First-principles data

Ti₄TaNbMo₆ (Cm)
functional: hybrid DFT (HSE06)
volume: 16.0 Å³/atom

Ba6MoWO12 (R-3)
functional: hybrid DFT (HSE06)
volume: 18.3 Å³/atom

Zn₃Cd₂S₂Te₃ (Cm)
functional: PET-MAD-S 1.6 (machine-learned potential)
volume: 27.0 Å³/atom

MgHfCuIn (Imm2)
functional: DFT (r2SCAN)
volume: 18.7 Å³/atom

L12 Ni3Sn (Pm-3m)
functional: DFT (r2SCAN)
volume: 12.5 Å³/atom
experiment: volume = 13.03 Å³/atom (diffraction)

Pb₂SnSe₃ (Imm2)
functional: PET-OMAD-S (machine-learned potential)
volume: 27.8 Å³/atom

Co2NiIn3 (C2/m)
functional: hybrid DFT (HSE06)
volume: 15.4 Å³/atom

Ga₂B₃As₃Sb₂ (Imm2)
functional: PET-MAD-S 1.6 (machine-learned potential)
volume: 18.8 Å³/atom

KPbSb (P4/nmm)
functional: DFT (PBEsol)
volume: 37.8 Å³/atom

Nb₂IrPt₅ (I4/mmm), -1% axial strain in the [100] direction
functional: BEEF-vdW
volume: 15.9 Å³/atom

Ta₃NbAs₄ (C2)
functional: DFT (PBEsol)
volume: 17.1 Å³/atom

CsKRb₂Na₄Te₄ (I4mm)
functional: MACE-MPA-0 (machine-learned potential)
volume: 38.0 Å³/atom

VFe₅ (Cmmm)
functional: DFT (PBEsol)
volume: 10.4 Å³/atom

Zr₄Te₃Se (I4mm)
functional: vdW-DF3-opt1
volume: 23.5 Å³/atom

Ga₂AlB₂As₅ (Cm)
functional: r2SCAN+D3(BJ)
volume: 18.6 Å³/atom

GeSi6C (R3m), at 10 GPa
functional: MS1
volume: 16.8 Å³/atom

Nb2W3Mo4 (P-3m1), +0.5% biaxial strain in the (0001) plane
functional: PET-MAD-S 1.6 (machine-learned potential)
volume: 16.3 Å³/atom

Mg6TeS5 (Pm)
functional: DFT (PBEsol)
volume: 24.1 Å³/atom

AgIn₂Sn (P4mm)
functional: DFT (r2SCAN)
volume: 23.8 Å³/atom

HfZr₂VN₄ (I4/mmm)
functional: PET-OMat-S (machine-learned potential)
remark: not the ground state
volume: 11.4 Å³/atom

TaNbO2Br4I2 (Cm), +0.8% uniaxial strain along [001]
functional: r2SCAN+rVV10
volume: 27.8 Å³/atom

Ca2ZnNi2 (Immm), -0.8% biaxial strain in the (100) plane
functional: hybrid DFT (HSE06)
volume: 19.3 Å³/atom

Zr3V3C5N (P4/mmm)
functional: MACE-MPA-0 (machine-learned potential)
volume: 11.1 Å³/atom

SnPt₂S₂Se₄ (C2)
functional: PET-OMat-S+D3(BJ) (machine-learned potential)
remark: doubtful: it relaxed to a cell whose proportions differ from the given one's by over 8%
volume: 21.6 Å³/atom